We ran DFT (PBEsol) on tetragonal Sr₂Li₂CoO₂S₂ (space group I4/mmm, #139) (uniaxial [001] strain of +1.5%, laterally clamped) and found that its lowest optical-branch frequency at the BZ center (negative for an imaginary mode) is 97.37 cm-1.
We ran PET-OMat-S (machine-learned potential) on Cs2Rb2AuBr3 (space group Cmmm) and found that its cell volume per atom is 47.4 Å³/atom.
When tetragonal Y₄Au₃Li (space group P4/mmm, #123) ((001) plane strained biaxially by +2.4%) is calculated with PET-OMat-S (machine-learned potential) (remark: without LO-TO splitting), the highest-frequency Γ mode without LO–TO splitting is 319 cm-1.
When L10 FePt (space group P4/mmm, #123) (under 3 GPa pressure) is calculated with HSE06 hybrid DFT, the net spin moment is 1.82 Bohr magnetons per atom. Measurements on FePt (P4/mmm) at ambient pressure find a net moment of 1.7 μB/atom.
When MgSn2 (space group C2/c) is calculated with r2SCAN meta-GGA, the density of states within about 0.2 eV of the Fermi energy is 0.431 states/eV per atom, the polarization-averaged intraband plasma energy is 7.096 eV and the direction-averaged resistivity scaling figure of merit (ρ0λ) is 10.44 10⁻¹⁶ Ω m².
We ran DFT-LDA on tetragonal Y₂Lu₂O (space group P4/mmm, #123) and found that its calculated VBM–CBM gap is 0.00 eV.
We ran HSE06 hybrid DFT on rhombohedral ordered Mg₀.₄Cd₀.₂Zn₀.₄O (space group R3̄m, #166) (+0.75% uniaxial strain parallel to [11̄00]) and found that its calculated lowest direct band-gap energy E_dir is 3.152 eV.
We ran PBE0-1/3 on orthorhombic ordered Ga₀.₂₅Al₀.₇₅Sb₀.₇₅As₀.₂₅ (space group Pmm2, #25) ((100) plane strained biaxially by +0.75%) (remark: without LO-TO splitting) and found that its highest-frequency Γ mode without LO–TO splitting is 354 cm-1.